SrPdAs in #109; MACE-MPA-0 (machine-learned potential); highest zone-center phonon frequency of the computed cell: 181.4 cm⁻¹
ZnTe in #87; HSE; highest zone-center phonon frequency of the computed cell: 205.5 cm⁻¹
BiSbTe3 in #12; r²SCAN+D3(BJ); highest zone-center phonon frequency of the computed cell: 163.4 cm⁻¹; ΔH_mix relative to Sb2Te3 (P-3m1) and Bi2Te3 (P-3m1): 1.807 meV atom⁻¹
chalcopyrite LiInTe2; r²SCAN; highest zone-center phonon frequency of the computed cell: 315.7 cm⁻¹
MgNiO2 in P4/mmm; r²SCAN; highest zone-center phonon frequency of the computed cell: 577.6 cm⁻¹; highest spin moment of any atom: 1.701 μB
InGa2AlP2As2 in Cm; MACE-MPA-0 (machine-learned potential); highest zone-center phonon frequency of the computed cell: 402.4 cm⁻¹; ΔH_mix relative to In3AlP2As2 (Cm) and Ga3AlP2As2 (Cm): 17.62 meV atom⁻¹
Sc2Se3 in Fddd; r²SCAN; highest zone-center phonon frequency of the computed cell: 298.5 cm⁻¹
Fe5Co in #189; EAM (force field); highest zone-center phonon frequency of the computed cell: 271.4 cm⁻¹; enthalpy of mixing ΔH_mix with respect to pure P63/mmc cobalt and P63/mmc iron: -1.898 meV atom⁻¹
Ba2RuCdO6 in C2/m; SevenNet-l3i5 (machine-learned potential); highest zone-center phonon frequency of the computed cell: 676.1 cm⁻¹
NiPdSi4 in #123; PET-OMat-S (machine-learned potential); highest zone-center phonon frequency of the computed cell: 352.6 cm⁻¹
Sn3Pb2S2Se3 in #44; PET-OMat-S (machine-learned potential); highest zone-center phonon frequency of the computed cell: 193.7 cm⁻¹
KPS3 in #71; GGA-PBEsol; highest zone-center phonon frequency of the computed cell: 652.4 cm⁻¹
YFe2SiGe in #107; PET-OMat-S (machine-learned potential); highest zone-center phonon frequency of the computed cell: 413.4 cm⁻¹; ΔH_mix relative to YFe2Ge2 (I4/mmm) and YFe2Si2 (I4/mmm): 0.920 meV atom⁻¹
NbN in #189; HSE; highest zone-center phonon frequency of the computed cell: 683.3 cm⁻¹
L12 PtAu3; EAM (force field); highest zone-center phonon frequency of the computed cell: 139.5 cm⁻¹
In2Se3 in #8; r²SCAN+D3(BJ); highest zone-center phonon frequency of the computed cell: 216.2 cm⁻¹
rock-salt YS in Fm-3m; r²SCAN; highest zone-center phonon frequency of the computed cell: 295.8 cm⁻¹; Poisson's ratio (Hill): 0.295; isotropic aggregate VP: 5.870 km s⁻¹; transverse acoustic velocity vT in polycrystalline form: 3.162 km s⁻¹; ΘD (elastic): 380.6 K [experiment: Poisson's ratio 0.284 (single crystal, isotropic average of ultrasonic single-crystal elastic constants), longitudinal speed of sound 5794 m/s (NaCl type, polycrystal), transverse speed of sound 3.18 km/s (from the elastic constants, on a single crystal), Debye temperature 370 K (from elastic constants, calculated from measured sound velocities, sound velocity)]
KNaMgZnP2 in Pmm2; r²SCAN+D3(BJ); highest zone-center phonon frequency of the computed cell: 356.2 cm⁻¹; ΔH_mix relative to KNaMg2P2 (P4mm) and KNaZn2P2 (P4mm): -6.289 meV atom⁻¹
Al4SeS5 in #1; HSE; highest zone-center phonon frequency of the computed cell: 509.0 cm⁻¹; ΔH_mix relative to Al2Se3 (Cc) and Al2S3 (Cc): 1.189 meV atom⁻¹
KNaCd2As2 in #99; GGA-PBEsol; highest zone-center phonon frequency of the computed cell: 177.6 cm⁻¹
Mg4Te3Se in #221; GGA-PBEsol; highest zone-center phonon frequency of the computed cell: 209.1 cm⁻¹
KNaZn2P2 in #99; r²SCAN; highest zone-center phonon frequency of the computed cell: 294.0 cm⁻¹
CsRbMg2Bi2 in #99; MACE-MPA-0 (machine-learned potential); highest zone-center phonon frequency of the computed cell: 226.2 cm⁻¹; ΔH_mix relative to CsMgBi (P4/nmm) and RbMgBi (P4/nmm): 1.776 meV atom⁻¹
Mn2ZnGaGe2 in #63; HSE (remark: doubtful); highest zone-center phonon frequency of the computed cell: 262.6 cm⁻¹; ΔH_mix relative to MnGaGe (I4/mmm) and MnZnGe (I4/mmm): -4.710 meV atom⁻¹